## orthorhombic WPd₇Pt [Imm2]
DFT-PBEsol results
density of states within about 0.4 eV of the Fermi level: 0.793 states/eV per atom
energy of mixing from WPt8 and WPd8 in the I4/mmm structure: -7.798 meV/atom

## La4SbTe7 [P-4m2]
DFT (r2SCAN) results
remark: doubtful
density of states within about 0.4 eV of the Fermi level: 0.179 states/eV per atom

## SiBiTe3 [P-31m], sheet, 2 layers
HSE06+D3 results
computed smallest direct gap: 1.832 eV
hole mass (harmonic mean over directions): 0.631 m_e
experiment: bulk SiBiTe3 (R-3): band gap = 0.25 eV (infrared absorption edge)

## monoclinic RbO₂F₂(100) surface [C2/m], 10.0 Å slab
MS-B86bl results
computed band gap: 0.00 eV

## Ti4Cu2O [Fd-3m]
hybrid DFT (HSE06) results
density of states within about 0.4 eV of the Fermi level: 0.336 states/eV per atom
spin polarisation near the Fermi level: -11.08 %
largest spin moment on one atom: 0.489 μB

## L21 TiCo₂Al, Ta_Co center, substituted fraction x = 1/16
DFT-PBEsol results
density of states within about 0.4 eV of the Fermi level: 0.694 states/eV per atom
spin polarisation near the Fermi level: 14.08 %
net spin moment of the cell: 4.101 μB
largest spin moment on one atom: 0.536 μB

## In3Ga2AlSb6 [P-4m2], Cd substituting for Ga, 1 in 4
hybrid DFT (HSE06) results
remark: doubtful: it includes the strain energy of another functional's geometry
substitution energy: 0.79 eV

## tetragonal Hg₂SiTe₄ [I4̄2m], V_Hg× center, relative to the pure elements, supercell of 35 atoms
DFT-PBEsol results
remark: doubtful
formation energy: 1.42 eV

## lacroixite (NaAlPO₄F), Al_P× center, relative to the pure elements, supercell of 48 atoms
r²SCAN+rVV10 results
formation energy: 4.79 eV

## hexagonal Pd₃Cu [P6₃/mmc]
DFT (r2SCAN) results
density of states within about 0.2 eV of the Fermi level: 1.129 states/eV per atom

## AuCuIn [I4mm]
vdW-DF-cx results
density of states within about 0.4 eV of the Fermi level: 0.308 states/eV per atom

## 1T-platinum ditelluride, Re_Pt center, substituted fraction x = 1/9
r²SCAN-L results
density of states within about 0.4 eV of the Fermi level: 0.417 states/eV per atom

## orthorhombic Ir₆NiGa₅ [Immm]
DFT-PBEsol results
bulk modulus: 254 GPa

## NiAu, (001) film, thickness ~14 Å, Ag replacing the outermost Au atoms
optB86b-vdW results
density of states within about 0.2 eV of the Fermi level: 1.007 states/eV per atom
spin polarisation near the Fermi level: -54.53 %
largest spin moment on one atom: 0.434 μB

## orthorhombic Pd₃S [Cmcm], Ag_Pd center (9-fold site), substituted fraction x = 1/24
DFT-PBEsol results
density of states within about 0.4 eV of the Fermi level: 0.500 states/eV per atom

## ZrMo₂Se₄Te₂, V_Mo× center (next to 3 Se and 3 Te) in a sheet, cell size N_atoms = 27
DFT-PBEsol results
height between the outermost atoms: 3.970 Å
mean outward shift of the defect site's first shell of neighbours: -0.092 Å
largest shift of a host atom: 0.634 Å